Calculated properties

compound	symmetry	system	functional	remark	result	measured
CSi3	P3m1	-	PBE	-	mass per unit volume 2.690 g/cm³; mean NN distance 2.034 angstrom; length of lattice vector a 3.409 angstrom; c-axis length 5.904 angstrom; average distance from the C site to its 4 nearest neighbors 2.013 angstrom	-
1T-TiSe2	P-3m1	-	rev-vdW-DF2	-	mass per unit volume 5.324 g/cm³; mean NN distance 2.554 angstrom; length of lattice vector a 3.520 angstrom; c-axis length 5.981 angstrom; average distance from the Ti site to its 6 nearest neighbors 2.554 angstrom	density 5.26 g/cm³ (hexagonal), a = 3.54 Å
Sc3AuN	#221	-	LDA	-	mass per unit volume 7.204 g/cm³; mean NN distance 2.330 angstrom; length of lattice vector a 4.304 angstrom; average distance from the Au site to its 12 nearest neighbors 3.043 angstrom	-
PF5	#87	-	PBE+D3(BJ)	-	mass per unit volume 2.656 g/cm³; mean NN distance 1.619 angstrom; length of lattice vector a 6.577 angstrom; c-axis length 3.642 angstrom; average distance from the P site to its 6 nearest neighbors 1.659 angstrom	-
BiScO3	#160	-	PBE	-	mass per unit volume 6.624 g/cm³; mean NN distance 2.067 angstrom; length of lattice vector a 5.892 angstrom; c-axis length 7.554 angstrom; average distance from the Sc site to its 6 nearest neighbors 2.142 angstrom	-
PdIr3SiGe3	#6	-	PBEsol	-	mass per unit volume 12.69 g/cm³; mean NN distance 2.444 angstrom; length of lattice vector a 5.553 angstrom; b-axis lattice constant 3.507 angstrom; c-axis length 6.244 angstrom; lattice angle β of the conventional cell 90.17 °	-
ScGaN2	C2/m	-	LDA	-	mass per unit volume 5.847 g/cm³; mean NN distance 2.116 angstrom; length of lattice vector a 10.13 angstrom; b-axis lattice constant 3.062 angstrom; c-axis length 5.288 angstrom; lattice angle β of the conventional cell 98.82 °	-
Ge4Sb2BrI	#8	-	PBEsol	-	mass per unit volume 5.819 g/cm³; mean NN distance 2.829 angstrom; length of lattice vector a 14.17 angstrom; b-axis lattice constant 4.141 angstrom; c-axis length 7.329 angstrom; lattice angle β of the conventional cell 100.5 °	-
Co2CrSi Heusler alloy	-	-	PBE	-	mass per unit volume 7.351 g/cm³; mean NN distance 2.440 angstrom; length of lattice vector a 5.634 angstrom; average distance from the Cr site to its 8 nearest neighbors 2.440 angstrom	-
NbPC	#166	-	rev-vdW-DF2	-	mass per unit volume 5.750 g/cm³; mean NN distance 2.279 angstrom; length of lattice vector a 2.766 angstrom; c-axis length 35.55 angstrom; average distance from the Nb site to its 15 nearest neighbors 2.729 angstrom	-
CoCuAl	#156	-	PBEsol	-	mass per unit volume 6.929 g/cm³; mean NN distance 2.455 angstrom; length of lattice vector a 2.630 angstrom; c-axis length 5.978 angstrom; average distance from the Co site to its 12 nearest neighbors 2.550 angstrom	-
beta-Zr	Im-3m	-	r2SCAN	-	mass per unit volume 6.595 g/cm³; mean NN distance 3.102 angstrom; length of lattice vector a 3.581 angstrom; shortest Zr nearest-neighbor distance 3.102 angstrom	density 6.44 g/cm³ (β, bcc, high-temperature phase), a = 3.61 Å (β, bcc, above 840 C)
NbMn2Al	Fm-3m	+0.5% biaxial strain in the (001) plane	PBE	-	mass per unit volume 7.036 g/cm³; mean NN distance 2.602 angstrom; smallest first-neighbour distance of niobium 2.602 angstrom; first-shell Nb bond distance (max.) 2.602 angstrom; ε⊥ (normal to the (001) plane) -0.468 %	-
rock-salt TiN	#225	-	PBE	-	mass per unit volume 5.349 g/cm³; mean NN distance 2.126 angstrom; length of lattice vector a 4.251 angstrom; average distance from the Ti site to its 6 nearest neighbors 2.126 angstrom	density 5.43 g/cm³ (theoretical density), a = 4.24 Å (cubic, 298 K)
C	Fd-3m	+0.5% biaxial strain in the (001) plane	PBE	-	mass per unit volume 3.466 g/cm³; mean NN distance 1.552 angstrom; smallest first-neighbour distance of carbon 1.552 angstrom; first-shell C bond distance (max.) 1.552 angstrom; ε⊥ (normal to the (001) plane) -0.120 %	unstrained C (diamond, Fd-3m): density 3.5 g/cm³ (300 K)
InAu3O2	#51	-	PBE	-	mass per unit volume 10.14 g/cm³; mean NN distance 2.115 angstrom; length of lattice vector a 7.673 angstrom; b-axis lattice constant 6.228 angstrom; c-axis length 5.057 angstrom; average distance from the Au site to its 2 nearest neighbors 2.069 angstrom	-
NiAl	P-6m2	-	PBEsol	-	mass per unit volume 5.837 g/cm³; mean NN distance 2.460 angstrom; length of lattice vector a 2.729 angstrom; c-axis length 3.779 angstrom; average distance from the Al site to its 12 nearest neighbors 2.595 angstrom	NiAl (Pm-3m): density 5.86 g/cm³
LaCuOS	#129	-	r2SCAN	-	mass per unit volume 6.167 g/cm³; mean NN distance 2.381 angstrom; length of lattice vector a 3.977 angstrom; c-axis length 8.530 angstrom; average distance from the S site to its 4 nearest neighbors 2.405 angstrom	density 6.14 g/cm³ (measured density), a = 4, c = 8.53 Å
Y2Mn2Se7	#227	-	PBEsol	not the ground state	mass per unit volume 5.610 g/cm³; mean NN distance 2.533 angstrom; length of lattice vector a 12.58 angstrom; average distance from the Se site to its first coordination shell 2.527 angstrom	-
Cs2PbSe3	#12	at 3 GPa	PBEsol	-	mass per unit volume 5.957 g/cm³; mean NN distance 2.853 angstrom; smallest first-neighbour distance of lead 2.566 angstrom; first-shell Pb bond distance (max.) 2.711 angstrom; relative change in volume ΔV/V0 -17.91 %	-
Sn3PbO4	#8	-	rev-vdW-DF2	-	mass per unit volume 7.159 g/cm³; mean NN distance 2.169 angstrom; length of lattice vector a 5.122 angstrom; b-axis lattice constant 4.713 angstrom; c-axis length 12.06 angstrom; lattice angle β of the conventional cell 91.48 °	-
Fe7PtMnNi5	#99	-	PBEsol	doubtful	mass per unit volume 9.934 g/cm³; mean NN distance 2.478 angstrom; length of lattice vector a 2.519 angstrom; c-axis length 24.61 angstrom; average distance from the Pt site to its 12 nearest neighbors 2.610 angstrom	-
In2BAlN4	#82	-	PBEsol	-	mass per unit volume 6.042 g/cm³; mean NN distance 1.783 angstrom; length of lattice vector a 4.564 angstrom; c-axis length 8.534 angstrom; average distance from the B site to its 4 nearest neighbors 1.606 angstrom	-
ordered Mg0.75Zn0.25O	#123	-	PBE	-	mass per unit volume 4.297 g/cm³; mean NN distance 2.126 angstrom; length of lattice vector a 3.025 angstrom; c-axis length 8.546 angstrom; shortest Zn nearest-neighbor distance 2.139 angstrom	-
brookite TiO2	#61	-	PBE	-	mass per unit volume 4.013 g/cm³; mean NN distance 1.891 angstrom; length of lattice vector a 5.180 angstrom; b-axis lattice constant 9.270 angstrom; c-axis length 5.507 angstrom; shortest Ti nearest-neighbor distance 1.870 angstrom	density 4.11 g/cm³ (brookite, typical value for natural mineral), a = 5.145, b = 9.184, c = 5.447 Å (diffraction, on the paper's own axes)
HfWO5	#31	-	PBE	-	mass per unit volume 7.223 g/cm³; mean NN distance 1.903 angstrom; length of lattice vector a 3.861 angstrom; b-axis lattice constant 3.947 angstrom; c-axis length 13.35 angstrom; average distance from the Hf site to its 5 nearest neighbors 2.048 angstrom	-
CaMg	#221	-	PBEsol	-	mass per unit volume 1.766 g/cm³; mean NN distance 3.400 angstrom; length of lattice vector a 3.926 angstrom; average distance from the Mg site to its 10 nearest neighbors 3.505 angstrom	-
WS2	#164	-	PBE+D3(BJ)	-	mass per unit volume 7.943 g/cm³; mean NN distance 2.420 angstrom; length of lattice vector a 3.188 angstrom; c-axis length 5.890 angstrom; average distance from the W site to its 6 nearest neighbors 2.420 angstrom	WS2 (hexagonal, P63/mmc): density 7.5 g/cm³ (298 K)
BaSrHfZrO6	#84	-	PBEsol	-	mass per unit volume 6.974 g/cm³; mean NN distance 2.201 angstrom; length of lattice vector a 5.811 angstrom; c-axis length 8.331 angstrom; average distance from the Hf site to its 6 nearest neighbors 2.078 angstrom	-
LaYCr2O6	#123	-	PBE	not the ground state	mass per unit volume 6.180 g/cm³; mean NN distance 2.079 angstrom; length of lattice vector a 3.860 angstrom; c-axis length 7.715 angstrom; average distance from the Cr site to its 6 nearest neighbors 1.930 angstrom	-
CdHgSeTe	I-4m2	-	PBE	-	mass per unit volume 6.445 g/cm³; mean NN distance 2.751 angstrom; length of lattice vector a 9.111 angstrom; c-axis length 12.90 angstrom; average distance from the Hg site to its 4 nearest neighbors 2.801 angstrom	-
In3BP4	#47	-	PBEsol	-	mass per unit volume 5.261 g/cm³; mean NN distance 2.530 angstrom; length of lattice vector a 3.042 angstrom; b-axis lattice constant 4.586 angstrom; c-axis length 10.84 angstrom; average distance from the B site to its 8 nearest neighbors 2.394 angstrom	-